PET-OMat-S (machine-learned potential) run on Nb8Ni (space group I4/mmm), (100) surface, 14.3 Å film finished: specific surface energy = 2.5 J/m^2
vdW-DF2 run on RhPtNi₂(110) slab (space group P4mm, tetragonal), 7.5 Å thick finished: WF = 5.1 eV
r2SCAN run on InSb2S4F, Mg substituting for Sb (5-fold site) in a sheet, 1 in 8 (remark: doubtful) finished: electron affinity (EA) = 5.8 eV
optB88-vdW run on Ta8Nb2C7S (space group Cm), close pair finished: density of states within about 0.4 eV of the Fermi energy = 0.361 states/eV per atom
HSE06 run on LaLuO3 (space group R-3) finished: average volume per atom = 16 Å^3/atom
r2SCAN run on AgAlTe2 (space group I-42d), Fe substituting for Ag, 1 in 8 finished: lattice parameter along the a axis = 6.335 angstrom, c-axis lattice parameter = 12.13 angstrom, average distance from the impurity site to the 4 nearest atoms = 2.664 angstrom, per-atom volume change ΔV/V0 = -1.011 %
PBEsol run on K₃ZnF₆ (space group I4/m, tetragonal), Cs at the K position (8-fold site), 1 in every 9 substituted finished: substitution energy = 0.0 eV
HSE06 run on Mg4CuO5 (space group I4/mmm), (110) surface, 4.2 Å film finished: ionisation energy = 5.6 eV
LDA run on SiBiTe3, sheet finished: ionisation energy = 5.6 eV
r2SCAN run on Ti₂In₂N(11-20) slab (space group R-3m, rhombohedral), 9.4 Å thick finished: WF = 3.7 eV
optB88-vdW run on Ba2AgIn3Sn4 (space group P-4m2), neutral In vacancy (4-fold site), 30-atom cell, from the pure elements (remark: doubtful: it includes the strain energy of another functional's geometry) finished: ΔEf = -0.2 eV
PBEsol run on NiCu (space group Pmma, orthorhombic) finished: calculated band gap = 0.0 eV
SCAN+rVV10 run on HfZrO (space group P2/m, monoclinic) finished: density of states within about 0.4 eV of the Fermi energy = 0.403 states/eV per atom
PBEsol run on MgZn₆O₇ (space group Imm2, orthorhombic), neutral O vacancy (site 2 of 4), vs. pure elements, 28 atoms/cell finished: ΔEf = 4.2 eV
HSE06 run on PbAlO₃ (space group Pm-3m, cubic) finished: density of states within about 0.4 eV of the Fermi energy = 0.262 states/eV per atom, polycrystalline shear modulus in the Voigt-Reuss-Hill approximation = 88.18 GPa, polycrystalline Young's modulus (Hill) = 229.2 GPa, C11 = 303.6 GPa, C12 = 133.9 GPa, C44 = 90.51 GPa
PET-OMat-S (machine-learned potential) run on Pd₅AuCu₂ (space group I4/mmm, tetragonal), Ni at the Cu position, 1 in every 8 substituted finished: substitution energy = 0.4 eV
r2SCAN run on ferroelectric LiNbO3 (space group R3c), Sc substituting for Li, 1 in 8 finished: calculated widest gap in the density of states around EF = 3.571 eV, calculated highest occupied to lowest unoccupied eigenvalue gap = 0.000 eV; vs experimental value: undoped LiNbO3 (R3c): optical gap 3.83 eV (optical absorption)
HSE12 run on TaCo₄Al₃ (space group I4/mmm, tetragonal) finished: calculated band gap = 0.0 eV
vdW-DF run on RbAg₂AuSe₂ (space group C2/m, monoclinic) (remark: doubtful: it relaxed to a cell whose proportions differ from the given one's by over 8%) finished: ΔHf = -0.5 eV/atom
r2SCAN run on Pd3AuZn4 (space group P4/mmm) finished: ΔHf = -0.5 eV/atom
r2SCAN+SOC run on BaPtZn3 (space group Cmc21), (010) surface, 18.0 Å film finished: calculated band gap = 0.0 eV
r2SCAN run on Zr₃SnTe₈ (space group P6₃mc, hexagonal), neutral Zr vacancy, vs. pure elements, 24 atoms/cell finished: ΔEf = 3.8 eV
r2SCAN run on HfTi5Si4 (space group P4/m) finished: density of states within about 0.4 eV of the Fermi energy = 0.701 states/eV per atom, mixing enthalpy with respect to P4/mbm Hf₃Si₂ and P4/mbm Ti₃Si₂ = 19.78 meV per atom
r2SCAN+SOC run on Sr2Zn4AlGe3 (space group P-4m2) finished: density of states within about 0.4 eV of the Fermi energy = 0.210 states/eV per atom